Calculated properties

With DFT (PBEsol), we obtain for FeCo3Ni3 in P63/m (-2.4% biaxial strain in the (0001) plane) a calculated energy band gap of 0.00 eV.

Calculations on CH6BF4N3 in No. 160 (at a pressure of 6 GPa) with GLLB-SC yield a calculated energy band gap of 8.78 eV. When CH6BF4N3 (R3m) at ambient pressure is measured, the optical gap is 6.42 eV (UV transmission cut-off edge).

With r2SCAN+D3(BJ), we obtain for AgC4N3 in Ima2 (+1.6% biaxial strain in the (010) plane, other dimensions held) a calculated energy band gap of 3.78 eV.

Calculations on AgCuHfRb2Te4 in No. 21 with SCAN0 yield a calculated energy band gap of 2.96 eV.

With hybrid DFT (HSE06), we obtain for TaV7 in I4/mmm (at 12 GPa) a calculated energy band gap of 0.00 eV.

With GLLB-SC, we obtain for SrCF in C2/m (-1.5% biaxial strain in the (001) plane) a calculated energy band gap of 6.58 eV.

With HISS, we obtain for the La-Hg-Ga compound LaHgGa in No. 194 a calculated energy band gap of 0.00 eV.

Calculations on BiLuOS2 in No. 129 (at the lattice parameters of CeOBiS2) with HSE06+D3(BJ) yield a calculated energy band gap of 1.15 eV.

Calculations on Na2SnF6 (sodium tin fluoride) in No. 162 with LDA+U yield a calculated energy band gap of 4.78 eV.

Calculations on GaAl2As3 in P3m1 (on the lattice of GaAl2P3) with WC yield a calculated energy band gap of 1.08 eV.

Calculations on Ti4SnS10 (titanium tin sulfide) in No. 12 with HSE06+D3 yield a calculated energy band gap of 0.94 eV.

With hybrid DFT (HSE06), we obtain for the Ni-Pt-Bi compound NiPtBi3 in No. 11 (uniaxially strained by +0.75% along [001]) a calculated energy band gap of 0.00 eV.